First-principles data

Within Boltzmann equation in r2SCAN, CaYB3O7 (Cmm2) (temperature: 300) is found to have a mean κ_lat at T = 300 K obtained by solving the phonon Boltzmann equation with r2SCAN force constants of 11.95 W m⁻¹ K⁻¹, a lattice thermal conductivity along the least conductive direction at 300 K (r2SCAN) of 10.7 W m⁻¹ K⁻¹, a ratio of maximum to minimum directional lattice thermal conductivity at 300 K from the Boltzmann transport equation with the r2SCAN functional of 1.20, an average relative linewidth ⟨Γ/ω⟩ at 300 K from the r2SCAN phonon Boltzmann equation of 1.11 % and a wave-like tunneling fraction of the lattice thermal conductivity at 300 K from the Boltzmann transport equation with r2SCAN of 5.19 %.

Within Boltzmann equation in r2SCAN, Au3Bi2La3Sb2 (I213) (temperature: 300) is found to have a mean κ_lat at T = 300 K obtained by solving the phonon Boltzmann equation with r2SCAN force constants of 1.42 W m⁻¹ K⁻¹, a lattice contribution to the thermal conductivity along the least conducting axis at 300 K, calculated by solving the BTE with the r²SCAN functional of 1.42 W m⁻¹ K⁻¹, a ratio of maximum to minimum directional lattice thermal conductivity at 300 K from the Boltzmann transport equation with the r2SCAN functional of 1.00, an average relative linewidth ⟨Γ/ω⟩ at 300 K from the r2SCAN phonon Boltzmann equation of 1.55 % and a wave-like tunneling fraction of the lattice thermal conductivity at 300 K from the Boltzmann transport equation with r2SCAN of 8.87 %.

Within Boltzmann equation in r2SCAN, O12W3Y2 (P-1) (temperature: 300) is found to have a mean κ_lat at T = 300 K obtained by solving the phonon Boltzmann equation with r2SCAN force constants of 1.47 W m⁻¹ K⁻¹, a lattice contribution to the thermal conductivity along the least conducting axis at 300 K, calculated by solving the BTE with the r²SCAN functional of 1.22 W m⁻¹ K⁻¹, a ratio of maximum to minimum directional lattice thermal conductivity at 300 K from the Boltzmann transport equation with the r2SCAN functional of 1.38, a mean phonon Γ/ω (r2SCAN, 300 K) of 3.5 % and a wave-like tunneling fraction of the lattice thermal conductivity at 300 K from the Boltzmann transport equation with r2SCAN of 35.00 %.

BO4Ta (I41/amd) (temperature: 300) was studied in Boltzmann equation in r2SCAN, where its mean κ_lat at T = 300 K obtained by solving the phonon Boltzmann equation with r2SCAN force constants equals 46.01 W m⁻¹ K⁻¹, its lattice contribution to the thermal conductivity along the least conducting axis at 300 K, calculated by solving the BTE with the r²SCAN functional equals 43.09 W m⁻¹ K⁻¹, its ratio of maximum to minimum directional lattice thermal conductivity at 300 K from the Boltzmann transport equation with the r2SCAN functional equals 1.20, its average relative linewidth ⟨Γ/ω⟩ at 300 K from the r2SCAN phonon Boltzmann equation equals 0.65 % and its wave-like tunneling fraction of the lattice thermal conductivity at 300 K from the Boltzmann transport equation with r2SCAN equals 1.00 %.

Ga2HfS4 (P3m1) (temperature: 300) was studied in Boltzmann equation in r2SCAN+rVV10, where its mean κ_lat at T = 300 K obtained by solving the phonon Boltzmann equation with r2SCAN force constants equals 17.99 W m⁻¹ K⁻¹, its lattice contribution to the thermal conductivity along the least conducting axis at 300 K, calculated by solving the BTE with the r²SCAN functional equals 0.97 W m⁻¹ K⁻¹, its r2SCAN+rVV10 anisotropy ratio (max/min) of the lattice thermal conductivity at 300 K equals 27.3, its mean fractional phonon linewidth ⟨Γ/ω⟩ at T = 300 K from vdW-corrected r²SCAN equals 1.9 % and its wave-like tunneling fraction of the lattice thermal conductivity at 300 K from the Boltzmann transport equation with r2SCAN equals 0.00 %.

Ge2O6Sn (P42/mnm) (temperature: 300) was studied in Boltzmann equation in r2SCAN, where its mean κ_lat at T = 300 K obtained by solving the phonon Boltzmann equation with r2SCAN force constants equals 24.43 W m⁻¹ K⁻¹, its lattice thermal conductivity along the least conductive direction at 300 K (r2SCAN) equals 22.7 W m⁻¹ K⁻¹, its ratio of maximum to minimum directional lattice thermal conductivity at 300 K from the Boltzmann transport equation with the r2SCAN functional equals 1.23, its average relative linewidth ⟨Γ/ω⟩ at 300 K from the r2SCAN phonon Boltzmann equation equals 0.99 % and its wave-like tunneling fraction of the lattice thermal conductivity at 300 K from the Boltzmann transport equation with r2SCAN equals 2.04 %.

In the lab, Lu2O7Si2 (C2/m) shows a thermal conductivity of 8.7 W/(m K) (polycrystal, 295 K, steady-state thermoreflectance). beta-Lu2O7Si2 (temperature: 300) was studied in Boltzmann equation in r2SCAN, where its mean κ_lat at T = 300 K obtained by solving the phonon Boltzmann equation with r2SCAN force constants equals 9.02 W m⁻¹ K⁻¹, its lattice thermal conductivity along the least conductive direction at 300 K (r2SCAN) equals 6.90 W m⁻¹ K⁻¹, its ratio of maximum to minimum directional lattice thermal conductivity at 300 K from the Boltzmann transport equation with the r2SCAN functional equals 1.62, its average relative linewidth ⟨Γ/ω⟩ at 300 K from the r2SCAN phonon Boltzmann equation equals 1.63 % and its wave-like tunneling fraction of the lattice thermal conductivity at 300 K from the Boltzmann transport equation with r2SCAN equals 2.48 %.

ZnGa12O19 (R-3) (temperature: 300) was studied in Boltzmann equation in r2SCAN, where its mean κ_lat at T = 300 K obtained by solving the phonon Boltzmann equation with r2SCAN force constants equals 7.02 W m⁻¹ K⁻¹, its lattice thermal conductivity along the least conductive direction at 300 K (r2SCAN) equals 6.90 W m⁻¹ K⁻¹, its ratio of maximum to minimum directional lattice thermal conductivity at 300 K from the Boltzmann transport equation with the r2SCAN functional equals 1.06, its average relative linewidth ⟨Γ/ω⟩ at 300 K from the r2SCAN phonon Boltzmann equation equals 1.78 % and its wave-like tunneling fraction of the lattice thermal conductivity at 300 K from the Boltzmann transport equation with r2SCAN equals 10.03 %.

Within Boltzmann equation in r2SCAN, LiZn14Pd4AlO20 (P-42m) (temperature: 300, grain: 20) is found to have a mean κ_lat at T = 300 K obtained by solving the phonon Boltzmann equation with r2SCAN force constants of 17.10 W m⁻¹ K⁻¹, a lattice contribution to the thermal conductivity along the least conducting axis at 300 K, calculated by solving the BTE with the r²SCAN functional of 10.22 W m⁻¹ K⁻¹, a ratio of maximum to minimum directional lattice thermal conductivity at 300 K from the Boltzmann transport equation with the r2SCAN functional of 2.01, an average relative linewidth ⟨Γ/ω⟩ at 300 K from the r2SCAN phonon Boltzmann equation of 0.74 %, a wave-like tunneling fraction of the lattice thermal conductivity at 300 K from the Boltzmann transport equation with r2SCAN of 4.29 % and a mean phonon thermal conductivity κph at 300 K and 20 nm grain size calculated with the r2SCAN functional of 5.7 W m⁻¹ K⁻¹.

AsAu3S3 (R3c) (temperature: 300) was studied in Boltzmann equation in r2SCAN+rVV10, where its mean κ_lat at T = 300 K obtained by solving the phonon Boltzmann equation with r2SCAN force constants equals 0.89 W m⁻¹ K⁻¹, its lattice contribution to the thermal conductivity along the least conducting axis at 300 K, calculated by solving the BTE with the r²SCAN functional equals 0.83 W m⁻¹ K⁻¹, its ratio of maximum to minimum directional lattice thermal conductivity at 300 K from the Boltzmann transport equation with the r2SCAN functional equals 1.22, its average relative linewidth ⟨Γ/ω⟩ at 300 K from the r2SCAN phonon Boltzmann equation equals 1.49 % and its wave-like tunneling fraction of the lattice thermal conductivity at 300 K from the Boltzmann transport equation with r2SCAN equals 10.27 %.

Ir4LaSb9Sn3 (R3) (temperature: 300) was studied in Boltzmann equation in r2SCAN+rVV10, where its mean κ_lat at T = 300 K obtained by solving the phonon Boltzmann equation with r2SCAN force constants equals 2.91 W m⁻¹ K⁻¹, its lattice contribution to the thermal conductivity along the least conducting axis at 300 K, calculated by solving the BTE with the r²SCAN functional equals 2.88 W m⁻¹ K⁻¹, its ratio of maximum to minimum directional lattice thermal conductivity at 300 K from the Boltzmann transport equation with the r2SCAN functional equals 1.03, its average relative linewidth ⟨Γ/ω⟩ at 300 K from the r2SCAN phonon Boltzmann equation equals 0.99 % and its wave-like tunneling fraction of the lattice thermal conductivity at 300 K from the Boltzmann transport equation with r2SCAN equals 5.64 %.

Within Boltzmann equation in r2SCAN, BS (P2/m) (temperature: 300) is found to have a mean κ_lat at T = 300 K obtained by solving the phonon Boltzmann equation with r2SCAN force constants of 36.31 W m⁻¹ K⁻¹ and a mean phonon Γ/ω (r2SCAN, 300 K) of 0.4 %.

Within Boltzmann equation in r2SCAN, Ge3Li2N4O4Zn3 (P-4) (temperature: 300) is found to have a mean κ_lat at T = 300 K obtained by solving the phonon Boltzmann equation with r2SCAN force constants of 22.80 W m⁻¹ K⁻¹, a lattice thermal conductivity along the least conductive direction at 300 K (r2SCAN) of 9.47 W m⁻¹ K⁻¹, a r2SCAN anisotropy ratio (max/min) of the lattice thermal conductivity κL at 300 K of 3.1, a mean phonon Γ/ω (r2SCAN, 300 K) of 0.7 % and a wave-like tunneling fraction of the lattice thermal conductivity at 300 K from the Boltzmann transport equation with r2SCAN of 0.88 %.

AgAl2SbTe2 (I-4m2) (temperature: 300) was studied in Boltzmann equation in r2SCAN+rVV10, where its mean κ_lat at T = 300 K obtained by solving the phonon Boltzmann equation with r2SCAN force constants equals 2.96 W m⁻¹ K⁻¹, its vdW-corrected r2SCAN phonon thermal conductivity κph in the direction of poorest heat conduction at 300 K equals 1.34 W m⁻¹ K⁻¹, its r2SCAN+rVV10 anisotropy ratio (max/min) of the lattice thermal conductivity at 300 K equals 2.8, its mean fractional phonon linewidth ⟨Γ/ω⟩ at T = 300 K from vdW-corrected r²SCAN equals 2.0 % and its wave-like tunneling fraction of the lattice thermal conductivity at 300 K from the Boltzmann transport equation with r2SCAN equals 2.15 %.

AuCuGa2Te4 (I-4) (temperature: 300) was studied in Boltzmann equation in r2SCAN, where its mean κ_lat at T = 300 K obtained by solving the phonon Boltzmann equation with r2SCAN force constants equals 1.55 W m⁻¹ K⁻¹, its lattice contribution to the thermal conductivity along the least conducting axis at 300 K, calculated by solving the BTE with the r²SCAN functional equals 1.39 W m⁻¹ K⁻¹, its ratio of maximum to minimum directional lattice thermal conductivity at 300 K from the Boltzmann transport equation with the r2SCAN functional equals 1.18, its average relative linewidth ⟨Γ/ω⟩ at 300 K from the r2SCAN phonon Boltzmann equation equals 3.35 % and its wave-like tunneling fraction of the lattice thermal conductivity at 300 K from the Boltzmann transport equation with r2SCAN equals 5.59 %.

Be2GeO4 (R-3) (temperature: 300) was studied in Boltzmann equation in r2SCAN, where its mean κ_lat at T = 300 K obtained by solving the phonon Boltzmann equation with r2SCAN force constants equals 32.88 W m⁻¹ K⁻¹, its lattice contribution to the thermal conductivity along the least conducting axis at 300 K, calculated by solving the BTE with the r²SCAN functional equals 27.79 W m⁻¹ K⁻¹, its ratio of maximum to minimum directional lattice thermal conductivity at 300 K from the Boltzmann transport equation with the r2SCAN functional equals 1.55, its average relative linewidth ⟨Γ/ω⟩ at 300 K from the r2SCAN phonon Boltzmann equation equals 0.41 % and its wave-like tunneling fraction of the lattice thermal conductivity at 300 K from the Boltzmann transport equation with r2SCAN equals 1.59 %.

Within Boltzmann equation in r2SCAN, La3YSn4O14 (R-3m) (temperature: 300) is found to have a mean κ_lat at T = 300 K obtained by solving the phonon Boltzmann equation with r2SCAN force constants of 1.95 W m⁻¹ K⁻¹, a lattice thermal conductivity along the least conductive direction at 300 K (r2SCAN) of 1.90 W m⁻¹ K⁻¹, a ratio of maximum to minimum directional lattice thermal conductivity at 300 K from the Boltzmann transport equation with the r2SCAN functional of 1.02, an average relative linewidth ⟨Γ/ω⟩ at 300 K from the r2SCAN phonon Boltzmann equation of 6.10 % and a wave-like tunneling fraction of the lattice thermal conductivity at 300 K from the Boltzmann transport equation with r2SCAN of 27.00 %.

Experimentally, Lu2O3 (Ia-3) has a thermal conductivity of 12.5 W/(m K) (bixbyite, 298 K). Lu2O3 (Ia-3) (temperature: 300) was studied in Boltzmann equation in r2SCAN, where its mean κ_lat at T = 300 K obtained by solving the phonon Boltzmann equation with r2SCAN force constants equals 13.79 W m⁻¹ K⁻¹, its lattice thermal conductivity along the least conductive direction at 300 K (r2SCAN) equals 13.8 W m⁻¹ K⁻¹, its ratio of maximum to minimum directional lattice thermal conductivity at 300 K from the Boltzmann transport equation with the r2SCAN functional equals 1.00, its average relative linewidth ⟨Γ/ω⟩ at 300 K from the r2SCAN phonon Boltzmann equation equals 1.30 % and its wave-like tunneling fraction of the lattice thermal conductivity at 300 K from the Boltzmann transport equation with r2SCAN equals 8.00 %.

Within Boltzmann equation in r2SCAN, MgO3Pt (R-3) (temperature: 300) is found to have a mean κ_lat at T = 300 K obtained by solving the phonon Boltzmann equation with r2SCAN force constants of 21.15 W m⁻¹ K⁻¹, a lattice contribution to the thermal conductivity along the least conducting axis at 300 K, calculated by solving the BTE with the r²SCAN functional of 13.77 W m⁻¹ K⁻¹, a ratio of maximum to minimum directional lattice thermal conductivity at 300 K from the Boltzmann transport equation with the r2SCAN functional of 1.80, an average relative linewidth ⟨Γ/ω⟩ at 300 K from the r2SCAN phonon Boltzmann equation of 0.83 % and a wave-like tunneling fraction of the lattice thermal conductivity at 300 K from the Boltzmann transport equation with r2SCAN of 0.97 %.

Within Boltzmann equation in r2SCAN, GeInO6Ta (P42nm) (temperature: 300) is found to have a mean κ_lat at T = 300 K obtained by solving the phonon Boltzmann equation with r2SCAN force constants of 13.14 W m⁻¹ K⁻¹, a lattice thermal conductivity along the least conductive direction at 300 K (r2SCAN) of 12.7 W m⁻¹ K⁻¹, a ratio of maximum to minimum directional lattice thermal conductivity at 300 K from the Boltzmann transport equation with the r2SCAN functional of 1.05, an average relative linewidth ⟨Γ/ω⟩ at 300 K from the r2SCAN phonon Boltzmann equation of 1.55 % and a wave-like tunneling fraction of the lattice thermal conductivity at 300 K from the Boltzmann transport equation with r2SCAN of 4.13 %.

Within Boltzmann equation in r2SCAN, BaBi2Mg2 (P-3m1) (temperature: 300) is found to have a mean κ_lat at T = 300 K obtained by solving the phonon Boltzmann equation with r2SCAN force constants of 6.71 W m⁻¹ K⁻¹, a lattice contribution to the thermal conductivity along the least conducting axis at 300 K, calculated by solving the BTE with the r²SCAN functional of 6.30 W m⁻¹ K⁻¹, a ratio of maximum to minimum directional lattice thermal conductivity at 300 K from the Boltzmann transport equation with the r2SCAN functional of 1.10, an average relative linewidth ⟨Γ/ω⟩ at 300 K from the r2SCAN phonon Boltzmann equation of 0.73 % and a wave-like tunneling fraction of the lattice thermal conductivity at 300 K from the Boltzmann transport equation with r2SCAN of 0.65 %.

When BO3Sc (R-3c) is measured, the thermal conductivity is 23 W/(m K) (along c, 300 K, absolute steady-state longitudinal heat flow). calcite-type BO3Sc (R-3c) (temperature: 300) was studied in Boltzmann equation in r2SCAN, where its mean κ_lat at T = 300 K obtained by solving the phonon Boltzmann equation with r2SCAN force constants equals 17.96 W m⁻¹ K⁻¹, its lattice contribution to the thermal conductivity along the least conducting axis at 300 K, calculated by solving the BTE with the r²SCAN functional equals 17.17 W m⁻¹ K⁻¹, its ratio of maximum to minimum directional lattice thermal conductivity at 300 K from the Boltzmann transport equation with the r2SCAN functional equals 1.07, its average relative linewidth ⟨Γ/ω⟩ at 300 K from the r2SCAN phonon Boltzmann equation equals 1.09 % and its wave-like tunneling fraction of the lattice thermal conductivity at 300 K from the Boltzmann transport equation with r2SCAN equals 2.30 %.

Within Boltzmann equation in r2SCAN+rVV10, Cs2NaSb3Sn3 (P3m1) (temperature: 300) is found to have a mean κ_lat at T = 300 K obtained by solving the phonon Boltzmann equation with r2SCAN force constants of 1.07 W m⁻¹ K⁻¹, a lattice contribution to the thermal conductivity along the least conducting axis at 300 K, calculated by solving the BTE with the r²SCAN functional of 0.63 W m⁻¹ K⁻¹, a ratio of maximum to minimum directional lattice thermal conductivity at 300 K from the Boltzmann transport equation with the r2SCAN functional of 2.06, an average relative linewidth ⟨Γ/ω⟩ at 300 K from the r2SCAN phonon Boltzmann equation of 2.76 % and a wave-like tunneling fraction of the lattice thermal conductivity at 300 K from the Boltzmann transport equation with r2SCAN of 7.53 %.

As measured, MoS2 (P63/mmc) has a thermal conductivity of 52 W/(m K) (298 K, few-layer). Within Boltzmann equation in r2SCAN+rVV10, 2H-MoS2 (P63/mmc) (temperature: 300) is found to have a mean κ_lat at T = 300 K obtained by solving the phonon Boltzmann equation with r2SCAN force constants of 67.33 W m⁻¹ K⁻¹, a lattice contribution to the thermal conductivity along the least conducting axis at 300 K, calculated by solving the BTE with the r²SCAN functional of 4.31 W m⁻¹ K⁻¹, a ratio of maximum to minimum directional lattice thermal conductivity at 300 K from the Boltzmann transport equation with the r2SCAN functional of 22.94, an average relative linewidth ⟨Γ/ω⟩ at 300 K from the r2SCAN phonon Boltzmann equation of 0.19 % and a wave-like tunneling fraction of the lattice thermal conductivity at 300 K from the Boltzmann transport equation with r2SCAN of 0.05 %.

In experiments on InSiTe3 (P-3), the thermal conductivity is 0.75 W/(m K) (polycrystal, 95% dense, 295 K, laser flash). InSiTe3 (R-3) (temperature: 300) was studied in Boltzmann equation in r2SCAN+rVV10, where its mean κ_lat at T = 300 K obtained by solving the phonon Boltzmann equation with r2SCAN force constants equals 1.87 W m⁻¹ K⁻¹, its lattice contribution to the thermal conductivity along the least conducting axis at 300 K, calculated by solving the BTE with the r²SCAN functional equals 0.83 W m⁻¹ K⁻¹, its ratio of maximum to minimum directional lattice thermal conductivity at 300 K from the Boltzmann transport equation with the r2SCAN functional equals 2.89, its average relative linewidth ⟨Γ/ω⟩ at 300 K from the r2SCAN phonon Boltzmann equation equals 2.18 % and its wave-like tunneling fraction of the lattice thermal conductivity at 300 K from the Boltzmann transport equation with r2SCAN equals 5.54 %.

Within Boltzmann equation in r2SCAN, In6O12W (R-3) (temperature: 300) is found to have a mean κ_lat at T = 300 K obtained by solving the phonon Boltzmann equation with r2SCAN force constants of 3.40 W m⁻¹ K⁻¹, a lattice contribution to the thermal conductivity along the least conducting axis at 300 K, calculated by solving the BTE with the r²SCAN functional of 3.10 W m⁻¹ K⁻¹, a ratio of maximum to minimum directional lattice thermal conductivity at 300 K from the Boltzmann transport equation with the r2SCAN functional of 1.29, a mean phonon Γ/ω (r2SCAN, 300 K) of 4.0 % and a relative coherence contribution to the lattice thermal conductivity at 300 K (r2SCAN) of 20 %.

Al3AuK2Te6 (C2/c) (temperature: 300) was studied in Boltzmann equation in r2SCAN, where its mean κ_lat at T = 300 K obtained by solving the phonon Boltzmann equation with r2SCAN force constants equals 0.38 W m⁻¹ K⁻¹, its lattice contribution to the thermal conductivity along the least conducting axis at 300 K, calculated by solving the BTE with the r²SCAN functional equals 0.24 W m⁻¹ K⁻¹, its ratio of maximum to minimum directional lattice thermal conductivity at 300 K from the Boltzmann transport equation with the r2SCAN functional equals 1.97, its mean phonon Γ/ω (r2SCAN, 300 K) equals 5.2 % and its relative coherence contribution to the lattice thermal conductivity at 300 K (r2SCAN) equals 42 %.

Within Boltzmann equation in r2SCAN, phenacite (Be2O4Si) (temperature: 300, grain: 20) is found to have a mean κ_lat at T = 300 K obtained by solving the phonon Boltzmann equation with r2SCAN force constants of 63.15 W m⁻¹ K⁻¹, a lattice contribution to the thermal conductivity along the least conducting axis at 300 K, calculated by solving the BTE with the r²SCAN functional of 52.20 W m⁻¹ K⁻¹, a ratio of maximum to minimum directional lattice thermal conductivity at 300 K from the Boltzmann transport equation with the r2SCAN functional of 1.63, an average relative linewidth ⟨Γ/ω⟩ at 300 K from the r2SCAN phonon Boltzmann equation of 0.31 %, a wave-like tunneling fraction of the lattice thermal conductivity at 300 K from the Boltzmann transport equation with r2SCAN of 1.43 % and a mean phonon thermal conductivity κph at 300 K and 20 nm grain size calculated with the r2SCAN functional of 10.9 W m⁻¹ K⁻¹.

Within Boltzmann equation in r2SCAN, BaNi3O6 (C2/m) (temperature: 300) (remark: without scattering by spins) is found to have a mean κ_lat at T = 300 K obtained by solving the phonon Boltzmann equation with r2SCAN force constants of 13.61 W m⁻¹ K⁻¹, a lattice thermal conductivity along the least conductive direction at 300 K (r2SCAN) of 5.25 W m⁻¹ K⁻¹ and a r2SCAN anisotropy ratio (max/min) of the lattice thermal conductivity κL at 300 K of 3.6.

La2YGa2Al3O12 (I41/acd) (temperature: 300) was studied in Boltzmann equation in r2SCAN, where its mean κ_lat at T = 300 K obtained by solving the phonon Boltzmann equation with r2SCAN force constants equals 6.91 W m⁻¹ K⁻¹, its lattice thermal conductivity along the least conductive direction at 300 K (r2SCAN) equals 6.60 W m⁻¹ K⁻¹, its ratio of maximum to minimum directional lattice thermal conductivity at 300 K from the Boltzmann transport equation with the r2SCAN functional equals 1.14, its average relative linewidth ⟨Γ/ω⟩ at 300 K from the r2SCAN phonon Boltzmann equation equals 1.59 % and its wave-like tunneling fraction of the lattice thermal conductivity at 300 K from the Boltzmann transport equation with r2SCAN equals 10.82 %.

HfGeTe4 (Pm) (temperature: 300) was studied in Boltzmann equation in r2SCAN+rVV10, where its mean κ_lat at T = 300 K obtained by solving the phonon Boltzmann equation with r2SCAN force constants equals 2.65 W m⁻¹ K⁻¹, its mean fractional phonon linewidth ⟨Γ/ω⟩ at T = 300 K from vdW-corrected r²SCAN equals 1.3 % and its wave-like tunneling fraction of the lattice thermal conductivity at 300 K from the Boltzmann transport equation with r2SCAN equals 2.74 %.

Within Boltzmann equation in r2SCAN+rVV10, GaInTe5 (I-4) (temperature: 300) is found to have a mean κ_lat at T = 300 K obtained by solving the phonon Boltzmann equation with r2SCAN force constants of 2.39 W m⁻¹ K⁻¹, a lattice contribution to the thermal conductivity along the least conducting axis at 300 K, calculated by solving the BTE with the r²SCAN functional of 2.10 W m⁻¹ K⁻¹, a ratio of maximum to minimum directional lattice thermal conductivity at 300 K from the Boltzmann transport equation with the r2SCAN functional of 1.41, an average relative linewidth ⟨Γ/ω⟩ at 300 K from the r2SCAN phonon Boltzmann equation of 1.41 % and a wave-like tunneling fraction of the lattice thermal conductivity at 300 K from the Boltzmann transport equation with r2SCAN of 1.77 %.